Computed values

When scheelite-type barium molybdate (I4_1/a, no. 88) (under uniaxial strain of -3% in the [100] direction) is calculated with HSE06+BSE, the binding energy Eb of the lowest-energy direct exciton is 2.014 eV, the lowest optically allowed excitonic transition energy is 3.995 eV and the n_BSE(589 nm) is 1.943.

When Cs2RbAsF6 (Fm-3m) (+2.4% biaxial strain in the (110) plane) is calculated with HSE06+BSE, the binding energy Eb of the lowest-energy direct exciton is 1.516 eV, the lowest optically allowed excitonic transition energy is 4.275 eV and the n_BSE(589 nm) is 1.658.

When Li4OBr2 (I4/mmm, no. 139) (+2% (110) biaxial strain) is calculated with HSE06+BSE, the binding energy Eb of the lowest-energy direct exciton is 0.514 eV, the lowest optically allowed excitonic transition energy is 5.547 eV and the n_BSE(589 nm) is 1.985.

When C3H6MoN2O6 (P2_1/m, no. 11) is calculated with G0W0+BSE, the binding energy Eb of the lowest-energy direct exciton is 2.680 eV and the n_BSE(589 nm) is 1.731.

When Ca2TiGeO6 (I4/m, no. 87) is calculated with G0W0+BSE, the binding energy Eb of the lowest-energy direct exciton is 0.845 eV, the lowest optically allowed excitonic transition energy is 4.645 eV, the power reflection coefficient at 589 nm is 12.84 % and the n at 589 nm is 2.117.

We ran HSE06+BSE on YLiO2 (P6_3/mmc, no. 194) and found that its binding energy Eb of the lowest-energy direct exciton is 0.654 eV and its n_BSE(589 nm) is 1.893.

We ran HSE06+BSE on Ba3Hf2O7 (I4/mmm, no. 139) and found that its binding energy Eb of the lowest-energy direct exciton is 0.495 eV, its lowest optically allowed excitonic transition energy is 4.832 eV and its n_BSE(589 nm) is 2.059.

We ran HSE06+BSE on BaAgSbO4 (P-42c) and found that its binding energy Eb of the lowest-energy direct exciton is 0.836 eV, its lowest optically allowed excitonic transition energy is 2.242 eV and its strong optical absorption onset E_onset at 10 μm⁻¹ is 2.241 eV.

We ran HSE06+BSE on Rb4F3Br (Pmmm, no. 47) and found that its binding energy Eb of the lowest-energy direct exciton is 1.086 eV, its lowest optically allowed excitonic transition energy is 4.654 eV and its n_BSE(589 nm) is 1.607.

When Al2TaNbO8 (P-1, no. 2) is calculated with HSE06+BSE, the binding energy Eb of the lowest-energy direct exciton is 0.727 eV and the n_BSE(589 nm) is 2.246.

When Hf2SnS4Se2 (P3m1, no. 156) (+1.5% (0001) biaxial strain) is calculated with HSE06+BSE, the binding energy Eb of the lowest-energy direct exciton is 0.293 eV.

When CdSeO4 (cadmium selenate) (Cmcm, no. 63) is calculated with G0W0+BSE, the binding energy Eb of the lowest-energy direct exciton is 0.754 eV and the n_BSE(589 nm) is 1.800.

We ran HSE06+BSE on KBa2O6Br (R-3) and found that its binding energy Eb of the lowest-energy direct exciton is 1.657 eV.

When C3BrN (P2_1/m, no. 11) (pressure: 4 GPa) is calculated with HSE06+BSE, the binding energy Eb of the lowest-energy direct exciton is 1.534 eV and the n_BSE(589 nm) is 2.234.

In experiments on P (Cmce), the exciton binding is 0.0097 eV (at 12 K, by infrared magneto-reflection, on a single crystal). In experiments on P (yellow, I-43m), the refractive index is 2.1442 (at 589 nm, 298 K). We ran HSE06+BSE on P (phosphorus) (R-3m, no. 166) and found that its binding energy Eb of the lowest-energy direct exciton is 0.777 eV, its lowest optically allowed excitonic transition energy is 3.568 eV and its n_BSE(589 nm) is 2.359.

We ran HSE06+BSE on double perovskite Ba2ZnMoO6 and found that its binding energy Eb of the lowest-energy direct exciton is 1.062 eV, its lowest optically allowed excitonic transition energy is 3.214 eV and its n_BSE(589 nm) is 2.291.